Simulation summary

| compound | space group | system | observed | theory | remark | result |
|---|---|---|---|---|---|---|
| rock-salt LiCl | - | biaxially strained by -1% in the (001) plane | unstrained LiCl (Fm-3m): electronic permittivity = 2.78, refractive index = 1.662 (at 589.3 nm, immersion method) | DFT (PBEsol) | - | lowest optical phonon at the zone centre (negative if imaginary) 186.3 cm⁻¹; mean electronic relative permittivity 3.087; long-wavelength refractive index (mean over directions) 1.757; birefringence (extraordinary less ordinary index) 0.003 |
| Ga3 In1 Mg2 O8 | R-3m, no. 166 | biaxially strained by +1.6% in the (0001) plane | - | DFT (r2SCAN) | doubtful | hole mass (harmonic mean over directions) 1.600 m_e |
| NbTa2C3 | P-3m1 | - | - | rSCAN | - | calculated band gap 0.0 eV |
| O5 V1 W1 | Pmn21, no. 31 | - | - | hybrid DFT (HSE06) | - | calculated band gap 1.4 eV |